Simulation summary

When niobium nitride (Fm-3m, no. 225) (at 4.5 GPa) is calculated with DFT-PBE, the volume is 10.9 Å³/atom. Experimentally, NbN (Fm-3m) at ambient pressure has a volume of 10.52 Å³/atom (diffraction).
We ran DFT-PBE on niobium oxide arsenate (P4/nmm, no. 129) (-2% uniaxial strain along [110]) and found that its energy relative to the unstrained cell is 2.280 meV/atom and its uniaxial stress, positive in tension is -2.553 GPa.
When Y6GaAlN8 (C2/m) is calculated with DFT-PBEsol, the energy of formation is -1.46 eV/atom.
We ran PBE+D3(BJ) on BiSbSeTe2 (R3m) and found that its lattice constant a is 4.243 Å, its lattice constant c is 29.39 Å, its density is 7.229 g/cm³, its mean distance to the nearest neighbour is 3.017 Å, its shortest distance from Bi to its first shell of neighbours is 3.044 Å and its longest distance from Bi to its first shell of neighbours is 3.067 Å.